Computed values

1. actinium oxide (Ac₂O₃) in P-3m1: DD-PBE0 computed bandgap energy 5.7 eV
2. LiBeSb in P4/nmm: HSE computed bandgap energy 0.0 eV
3. TlCdRhBr₆ in P312, at the lattice parameters of TlCdRhCl₆: HSE computed bandgap energy 2.3 eV
4. ordered Na₂CuP₀.₅Sb₀.₅ in Amm2: HSE12s computed bandgap energy 1.2 eV
5. SrCa₂In₂As₄ in C2/m: HSE computed bandgap energy 1.0 eV
6. AlSb₃S₂Se₄ in Cm: HSE computed bandgap energy 1.9 eV
7. Sr₂CuPdAl₆ in Amm2: HSE03 computed bandgap energy 0.0 eV
8. ZnSn₃O₄ in Pmm2: evGW@r²SCAN computed bandgap energy 1.2 eV
9. ordered In₀.₅Al₀.₅N in P3m1, (11-20) in-plane biaxial strain of +1%, no out-of-plane cell relaxation: DD-PBE0 computed bandgap energy 1.9 eV; vs experiment: In0.5Al0.5N (alloy, wurtzite, P63mc): optical gap = 2.56 eV (film, sputtered on sapphire, degenerate n-type 10^20-10^21 cm-3, Burstein-Moss shifted)
10. cadmium indium sulfide (CdIn₂S₄) in I-42m: PBE0+SOC computed bandgap energy 3.0 eV; vs experiment: CdIn2S4 (Fd-3m): band gap = 2.2 eV (single crystal, 0 K, electrical measurements)
11. GaAl3N4 in P-4m2, -3.6% biaxial strain in the (001) plane, other dimensions held: AM05 computed bandgap energy 3.0 eV; vs experiment: Al0.75Ga0.25N (alloy, wurtzite, P63mc): band gap = 5.25 eV (film, 300 K, deep-UV photoluminescence)
12. diniobium carbide (Nb₂C) in P-3m1, (10-10) in-plane biaxial strain of +2.4%, no out-of-plane cell relaxation: HSE computed bandgap energy 0.0 eV; vs experiment: unstrained NbC0.5 (alloy, orthorhombic): band gap = 0 eV (a metal, no gap)
13. ordered Sr₀.₂₅Ca₀.₇₅S in P4/mmm, uniaxial strain ε = -1.5% along [110]: HSE computed bandgap energy 3.4 eV
14. Sn2Ge2S3Te in Pm: DSH+SOC computed bandgap energy 0.4 eV
15. ordered Mo₀.₅W₀.₅SiC₂ in P3m1: PBEsol+DMFT computed bandgap energy 0.0 eV
16. K₂GeSeTe in P2₁/m: HSE computed bandgap energy 1.3 eV
17. CoGa₂Se₄ in I-42m: PBEsol0 (remark: doubtful: the step to a band edge, which was taken from another method's bands, may not hold here) computed bandgap energy 2.8 eV
18. ordered Cs₀.₂₅K₀.₂₅Rb₀.₅AgTe in I4mm: ωB97X computed bandgap energy 5.5 eV
19. SnTiO₃ in P2₁/m, (010) biaxial strain, ε = -1.2%: DSH computed bandgap energy 3.6 eV; vs experiment: unstrained SnTiO3 (R-3): band gap = 1.82 eV (powder, diffuse reflectance)
20. Nb₂TiSnS₈ in P-1, uniaxial strain ε = +3% along [001]: HSE06+D3(BJ) computed bandgap energy 0.0 eV
21. SrPd₃Au₂ in P6/mmm: HSE computed bandgap energy 0.0 eV
22. Sr2Fe2OS2Cl2 in I4/mmm, +2% uniaxial strain along [001], other dimensions held: HSE (remark: doubtful) computed bandgap energy 1.9 eV
23. HfAlS in P4/nmm: r²SCAN-L computed bandgap energy 0.0 eV
24. ilmenite-type calcium metaplumbate: r²SCAN+rVV10 computed bandgap energy 2.0 eV